First-principles data

Compound; Space group; Case; Functional; Remark; Calculated smallest direct gap [eV]; measured
epsilon-FeSi; P213; -; r²SCAN0; doubtful: the step to a band edge, which was taken from another method's bands, may not hold here; 2.480; smallest direct gap = 0.08 eV (single crystal, 4.2 K, infrared reflectivity and THz spectroscopy)
m-ZrO2; -; -; PW91; -; 3.686; smallest direct gap = 5.3 eV (monoclinic, electron energy loss spectroscopy)
PtAsF; -; atomically thin sheet, +1.5% uniaxial strain in its plane, at right angles to a shortest lattice vector; DFT-LDA; -; 2.028; -
SnSi2O6; C222; -; DFT-LDA; -; 3.612; -
Sb2O5; P21/c; -; rev-vdW-DF2; -; 0.399; -
GeSb2SeTe3; -; atomically thin sheet; HSE; -; 0.733; -
GeSb2Te4; -; atomically thin sheet, +1% biaxial strain in its plane; GGA-PBE; -; 0.500; -
vacancy-ordered double perovskite Cs2HfI6; -; +3% biaxial strain in the (110) plane, other dimensions held; PBE0@PBE; -; 4.028; -
Ge2SiN4; Cc; at 16 GPa; GGA-PBEsol; -; 3.331; -
CdMgC2S6; R-3; +0.5% biaxial strain in the (0001) plane; GGA-PBE; -; 1.399; -
Hf2SiGeO8; Imm2; -; HSE03; -; 4.019; -
HfWO5; Pmn21; -1% uniaxial strain along [100]; RPBE; -; 1.052; -
ZnSiO3; Cm; -; GGA-PBEsol; -; 0.741; -
Sr2ZrTiO6; Fm-3m; -; AM05; -; 2.467; -
AgMg2GaSe4; Pmn21; +2.4% biaxial strain in the (010) plane; HSE06@PBE; -; 2.286; -
K2SbNbO6; Fm-3m; -; GGA-PBE; doubtful; 2.036; -
LiAgF2; I-42d; -; PBE+D3(BJ); -; 1.355; -
TiSSe; -; sheet; HSE; -; 1.698; -
HfZrO4; P-4m2; at 9 GPa; HSE06@PBE; -; 6.479; -
HfPtS2Se2; P3m1; -; HSE; -; 1.865; -
Ga4TeSe3; P3m1; -1% biaxial strain in the (0001) plane; PBE+D3(BJ); -; 0.649; -
hexagonal WO3; P6/mmm; -1.6% uniaxial strain along [0001]; HSE06@PBE; -; 2.936; unstrained WO3 (P21/c): smallest direct gap = 3.5 eV (direct optical gap, photoelectrochemical)
BIBO (BiB3O6); -; -1.6% uniaxial strain along [001]; GGA-PBEsol; -; 4.374; -
wurtzite GaAs; P63mc; -; PBE0@PBE; -; 1.918; GaAs (sphalerite, F-43m): band gap = 1.42 eV (298 K)
LaLuO3; P3m1; +4.5% shear strain between [0001] and [1-100]; HSE06@PBE; -; 6.037; LaLuO3 (Pnma): optical gap = 5.6 eV (at an unstated temperature, on a single crystal)
Zr3Si3N8; Pm; -; GGA-PBE; -; 1.971; -
alpha-PbO2-type SnO2; Pbcn; -2.25% uniaxial strain along [100], other dimensions held; HSE03; -; 3.106; SnO2 (Pbcn): band gap = 3.74 eV (film, optical transmission)
Mg2ZnO3; P-3m1; -; WC; -; 3.168; -
W4S5Se3; Pm; +3% biaxial strain in the (001) plane, other dimensions held; DFT-LDA; -; 1.137; -
MgGeN2; R3m; -0.75% biaxial strain in the (0001) plane; WC; -; 0.286; MgGeN2 (Pna21): band gap = 4.28 eV (film, optical transmittance)
In2GaAl3N6; P3m1; -; GW (G0W0@PBE); -; 3.434; -
SnSe2; -; atomically thin sheet; PBE0@PBE; -; 2.488; -